First-principles data

Calculations on cubic VCaO3 (Pm-3m) with DFT (PBE) yield a volume per atom of 11.0 Å³/atom.
With DFT (PBE), we obtain for Ga2MnMgAs2 (Pnma) a volume per atom of 18.4 Å³/atom.
Experiment gives unstrained SiH (P-3m1) a volume of 17.15 Å³/atom (diffraction). With PET-MAD-S 1.6+D3(BJ) (machine-learned potential), we obtain for SiH (P-3m1) (-1% (0001) biaxial strain) a volume per atom of 16.4 Å³/atom.
Calculations on SnPbF4 (C2221) (-2% (010) biaxial strain) with PET-OMAD-S (machine-learned potential) yield a volume per atom of 16.9 Å³/atom.
When BN (F-43m) is measured, the volume is 5.91 Å³/atom (diffraction). With DFT-LDA, we obtain for cubic BN a volume per atom of 5.8 Å³/atom.
In the lab, Mn2LaSi2 (I4/mmm) shows a volume of 18.03 Å³/atom (diffraction). With DFT (PBE), we obtain for Mn2LaSi2 (I4/mmm) a volume per atom of 17.1 Å³/atom.
With DFT-LDA, we obtain for NiFeMn (P3m1) a volume per atom of 9.9 Å³/atom.
Calculations on WMoSe4 (P-6m2) with GFN1-xTB (tight binding) yield a volume per atom of 19.3 Å³/atom.
Calculations on CuPt-ordered GaInSb2 with DFT (PBEsol) yield a volume per atom of 32.1 Å³/atom.
Calculations on Al2Ru4NbTi (R-3m) (+1% (0001) biaxial strain) with PET-OMat-S (machine-learned potential) yield a volume per atom of 14.7 Å³/atom.
With PET-OMat-S (machine-learned potential), we obtain for BiTi2SbO6 (Cm) a volume per atom of 14.0 Å³/atom.
Calculations on Co2NiPt (P4mm) with DFT (PBEsol) yield a volume per atom of 11.7 Å³/atom.
In the lab, unstrained CaGe2O5 (P-1) shows a volume of 11.35 Å³/atom (diffraction). With PET-OMAD-S+D3(BJ) (machine-learned potential), we obtain for triclinic CaGe2O5 (+3% [010] uniaxial strain) a volume per atom of 11.2 Å³/atom.
Experimentally, unstrained FeN (F-43m) has a volume of 9.99 Å³/atom (diffraction). With DFT (PBE), we obtain for zincblende FeN (F-43m) (+0.8% [110] uniaxial strain) a volume per atom of 9.5 Å³/atom.
With PBE+D3(BJ), we obtain for NbSSe (P3m1) a volume per atom of 20.0 Å³/atom.
Calculations on Ge2Sn2S3Se (Pm) (under 4 GPa) with PET-OMat-S (machine-learned potential) yield a volume per atom of 22.0 Å³/atom.